Computed values

Na2HSI (space group P-1, #2) by hybrid DFT (HSE06) → computed largest energy gap near the Fermi level 4.486 eV, computed energy separation between the highest filled and lowest empty states 4.486 eV
(110)-oriented TiAg2Al surface (space group P4/mmm, #123), 4.2 Å slab by DFT (PBEsol) → net spin moment 0.28 μB per atom
Ni5AgIn9 (space group P31m, #157) by DFT (r2SCAN) → formation energy from the elements -0.17 eV per atom
SrPd2Ga5 (space group Immm, #71), sodium atom occupying a strontium lattice site (Na(Sr)), on 1 of 4 sublattice sites by hybrid DFT (HSE06) (remark: doubtful: it includes the strain energy of another functional's geometry) → energy of substitution 1.80 eV
Al5P3As2 (space group Cm) by DFT (r2SCAN) → mean atomic volume 21.4 Å³/atom
BiGaO3 (space group Pmc21), (010) surface, 17.6 Å film by DFT (r2SCAN) → surface energy γ 1.12 J/m²
(100)-oriented BaZn2AsSb surface (space group P4/nmm, #129), 9.7 Å slab by mBEEF (remark: doubtful) → vacuum work function 3.52 eV
β-BiTaO4, lutetium atom occupying a bismuth lattice site (Lu(Bi)) (site 2 of 2), on 1 of 4 sublattice sites by r2SCAN+rVV10 → computed largest energy gap near the Fermi level 3.416 eV, computed energy separation between the highest filled and lowest empty states 3.416 eV [measured: undoped BiTaO4 (P-1): band gap = 3.06 eV (powder, UV-vis diffuse reflectance)]
(110)-oriented RuPdZnGa surface (space group F-43m, #216), 4.2 Å slab by r2SCAN+rVV10 → mean density of states in a window of roughly ±0.2 eV centred on EF 0.798 states/eV per atom
spinel Mg2VO4, scandium atom occupying a vanadium lattice site (Sc(V)), on 1 of 4 sublattice sites by DFT (r2SCAN) → mean density of states in a window of roughly ±0.4 eV centred on EF 0.242 states/eV per atom, spin polarization near the Fermi level 89.45 %, total spin magnetic moment of the cell 1.999 Bohr magnetons, largest single-site spin moment (m_max) 0.968 Bohr magnetons
VCoSi (space group Pnma, #62) by SevenNet-0 (machine-learned potential) → formation energy from the elements -0.61 eV per atom
SnPbSi8Ge8C2 (space group P1, #1) by hybrid DFT (HSE06) → energy of mixing ΔE_mix (reference states: SnSi4Ge4C and PbSi4Ge4C, both in space group Cm) -0.447 meV/atom
Fe2Co5Ge (space group Pbam), (100) surface, 4.9 Å film by hybrid DFT (HSE06) (remark: doubtful: it includes the strain energy of another functional's geometry) → surface energy γ 1.88 J/m²
HfSnS4 (space group P3m1) by r2SCAN+D3(BJ) → cell length a 3.645 Å, unit cell dimension c 23.81 Å
Si8Ge3Sn5 (space group P1, #1), neutral silicon vacancy (V(Si)) (site 1 of 8), vs. pure elements, 32 atoms/cell by DFT (PBEsol) → energy of formation 1.50 eV
Ca2Pt3CuAs4 (space group P-4m2, #115), neutral copper-on-arsenic antisite (Cu(As)) (site 1 of 3), 30 atoms per supercell by DFT (PBEsol) → mean density of states in a window of roughly ±0.4 eV centred on EF 0.404 states/eV per atom
(110)-oriented Sc5Pt4Sn surface (space group P4/mmm, #123), 9.2 Å slab by DFT-LDA → mean density of states in a window of roughly ±0.2 eV centred on EF 0.520 states/eV per atom
GaAlB2P4 (space group Cm) by PET-OMat-S (machine-learned potential) → formation energy from the elements -0.29 eV per atom
Pt2SnSi2 (space group P63/mmc), Al substituting for Sn, 1 in 8 by DFT (r2SCAN) → mean density of states in a window of roughly ±0.4 eV centred on EF 0.278 states/eV per atom
(11-20)-oriented InAl2B2As5 surface (space group R3m, #160), 3.8 Å slab by DFT (r2SCAN) → surface energy γ 0.38 J/m²
Mg2PtPd3 (space group Cmmm), (100) surface, 8.0 Å film by hybrid DFT (HSE06) (remark: doubtful: it includes the strain energy of another functional's geometry) → surface energy γ 1.48 J/m²
Y4Zn3In (space group R-3m), Pb substituting for In, 1 in 4 by r2SCAN+SOC → mean density of states in a window of roughly ±0.4 eV centred on EF 0.666 states/eV per atom
TaMoSi (space group P-62m, #189), rhenium atom occupying a molybdenum lattice site (Re(Mo)), on 1 of 9 sublattice sites by r2SCAN+rVV10 → energy of substitution -0.30 eV
MgCu2SiS4 (space group Pmn21), Cr substituting for Si, 1 in 4 by DFT (PBEsol) → computed energy separation between the highest filled and lowest empty states 0.603 eV